NiSi (Pmmn), +2.4% uniaxial strain along [010] / LDA / DOS within ~0.2 eV of E_F 0.269 states/eV per atom / mean Fermi velocity ⟨v_F⟩ 5.704 10⁵ m/s
gamma-Nb4N3 (I4/mmm), (001)-plane biaxial strain: +2% / PBEsol / DOS within ~0.2 eV of E_F 0.415 states/eV per atom / strain energy per atom 19.32 meV/atom / avg. in-plane stress (+ = tension) 12.77 GPa
TiTa3Ru4 (Cmmm) / PBE / DOS within ~0.2 eV of E_F 0.946 states/eV per atom
infinite-layer SrFeO2 (P4/mmm) / r²SCAN / DOS within ~0.2 eV of E_F 0.278 states/eV per atom / mean Fermi velocity ⟨v_F⟩ 3.491 10⁵ m/s / degree of spin polarisation around E_F -61.04 % / maximum atom-resolved spin moment 3.363 μ_B; vs experimental value: ordered moment = 3.6 μB (for Fe, at 10 K, by neutron diffraction, on a powder)
CoCu3 (P-6m2) / PBEsol / DOS within ~0.2 eV of E_F 0.642 states/eV per atom / mean Fermi velocity ⟨v_F⟩ 4.409 10⁵ m/s / degree of spin polarisation around E_F -48.08 % / maximum atom-resolved spin moment 1.631 μ_B
Ge2SbGaTe5 (P3m1), (0001)-plane biaxial strain: +0.8% / LDA / DOS within ~0.2 eV of E_F 0.265 states/eV per atom / strain energy per atom 0.639 meV/atom / avg. in-plane stress (+ = tension) 0.567 GPa
YTiGe (P4/nmm), (001)-plane biaxial strain: -1.2% / PBEsol / DOS within ~0.2 eV of E_F 1.069 states/eV per atom / strain energy per atom 4.229 meV/atom / avg. in-plane stress (+ = tension) -2.402 GPa
Bi2RuVO6 (P4/mmm), at 12 gigapascals / vdW-DF-C09 / DOS within ~0.2 eV of E_F 0.608 states/eV per atom / degree of spin polarisation around E_F 45.88 % / maximum atom-resolved spin moment 0.820 μ_B
ordered NbS1.5Se0.5 (P3m1), at 1.5 gigapascals / LDA / DOS within ~0.2 eV of E_F 0.890 states/eV per atom
HfW2Si6 (C2/m) / LDA / DOS within ~0.2 eV of E_F 0.223 states/eV per atom
TaW6Mo (P2/m), (001)-plane biaxial strain: -2% / PBE / DOS within ~0.2 eV of E_F 0.414 states/eV per atom / strain energy per atom 20.14 meV/atom / avg. in-plane stress (+ = tension) -10.42 GPa
Zr2NO (R-3m) / r²SCAN / DOS within ~0.2 eV of E_F 0.368 states/eV per atom / mean Fermi velocity ⟨v_F⟩ 7.378 10⁵ m/s